DFT results

1. Ca4AgO5 (I4/m): SCAN+rVV10 density of states within about 0.2 eV of the Fermi level 0.485 states/eV per atom
2. LuScSi₂ (Amm2): HSE06 volume 19.1 Å³/atom
3. FeIr₂Co (Pmmn): PBEsol (remark: doubtful) magnetic moment 0.60 μB/atom
4. ordered Na₀.₅Li₀.₅HS (Pm): PBEsol volume 16.6 Å³/atom
5. BaSi₄O₉ (C2): HSE06 computed smallest direct gap 6.228 eV, shear modulus (Hill average) 66.27 GPa, Young's modulus (Hill average) 174.2 GPa, Poisson's ratio (Hill average) 0.315, longitudinal speed of sound in a polycrystal 7.715 km/s, transverse speed of sound in a polycrystal 4.013 km/s
6. NbB₂ (P6/mmm), using the WB₂ cell parameters: TM density of states within about 0.2 eV of the Fermi level 0.334 states/eV per atom, mean Fermi velocity 8.659 10⁵ m/s
7. ZnAc₂O₄ (I4/mmm), -1% isotropic strain within the (001) plane: HSE06 computed band gap 2.22 eV
8. chalcopyrite CdSnP2 (I-42d), -1% biaxial strain in the (100) plane: HSE06 computed smallest direct gap 1.234 eV, hole mass (harmonic mean over directions) 0.188 m_e, energy relative to the unstrained cell 1.599 meV/atom, mean in-plane stress, positive in tension -0.928 GPa [experimental value: CdSnP2 (chalcopyrite, I-42d): band gap = 1.16 eV (300 K, direct, undoped)]
9. Ti₅Mo₄Ni (P4/mmm): PBEsol formation energy -0.14 eV/atom
10. CsBrF₆ (R3̄m), +3% strain along [0001], no Poisson relaxation: HSE06 mean distance to the nearest neighbour 2.053 Å, shortest distance from Cs to its first shell of neighbours 3.379 Å, longest distance from Cs to its first shell of neighbours 3.379 Å
11. AgCa2AlTe4 (I-42m): PBEsol (remark: without LO-TO splitting) highest zone-center phonon 292 cm-1
12. BaGd₂Se₃ (C2/m): HSE06 magnetic moment 0.00 μB/atom
13. Hf₄CP (I4₁md): optB86b-vdW density of states within about 0.4 eV of the Fermi level 0.467 states/eV per atom
14. Mg₃Y₄Co₂ (P2/m), +1.5% strain along [100], no Poisson relaxation: LDA density of states within about 0.2 eV of the Fermi level 0.867 states/eV per atom
15. Pb3O4 (Pbam), at 6 GPa: r2SCAN volume 15.5 Å³/atom [experimental value: Pb3O4 (P42/mbc) at ambient pressure: volume = 18.20 Å³/atom (293 K, diffraction)]
16. ZnPbSn₄N₂ (P6̄m2): r2SCAN+rVV10 density of states within about 0.2 eV of the Fermi level 0.291 states/eV per atom
17. Mo₅Cr₃ (P4/mmm): PET-OMat-S (machine-learned potential) volume 14.3 Å³/atom
18. C₆H₂₂N₂O₆P₂ (P2₁/c): r2SCAN+D3(BJ) formation energy -0.69 eV/atom
19. NbRu₄Al₃ (Cmmm), -1.6% isotropic strain within the (100) plane: r2SCAN lattice constant a 6.101 Å, lattice constant b 11.87 Å, lattice constant c 3.011 Å, density 8.808 g/cm³, mean distance to the nearest neighbour 2.596 Å, shortest distance from Nb to its first shell of neighbours 2.641 Å
20. Co₃Ni (I4/mmm): MEAM (force field) volume 11.0 Å³/atom
21. N-Nb₂O₅, -2.4% isotropic strain within the (001) plane: PBEsol (remark: doubtful: the cell isn't fully relaxed) energy relative to the unstrained cell 19.94 meV/atom, mean in-plane stress, positive in tension -9.402 GPa
22. Cr₂NiAg (P4/mmm): HSE06 magnetic moment 0.00 μB/atom
23. YSc₂In₂N₅ (R3m): r2SCAN+rVV10 computed band gap 1.59 eV
24. BaSrCa2As2O (I4mm): mBJ computed band gap 1.45 eV